compound, symmetry, case, theory, result, measured
Sn2SSe, -, "sheet, +1.2% uniaxial strain along a shortest lattice vector", SCAN, "elastic strain energy 0.737 meV/atom; σ_2D (uniaxial, tensile positive) 0.427 N/m", -
SnTiO₃, Amm2, at 10 GPa, r2SCAN meta-GGA, m_e* 0.88 m₀, -
bct Sn, I4/mmm, -3.6% uniaxial strain along [100], SCAN, mean atomic volume 26.6 Å³/atom, unstrained Sn (I4/mmm): volume 29.51 Å³/atom (diffraction)
Sc₃AlN₄, R3̄m, -, PET-MAD-S 1.6+D3(BJ) (machine-learned potential), mean atomic volume 10.4 Å³/atom, -